Computed values

At the MACE-MPA-0 (machine-learned potential) level, LuSe (space group P63/mmc) shows an atomic volume of 23.0 Å3/atom. When LuSe (Fm-3m) is measured, the volume is 21.67 Å³/atom (diffraction).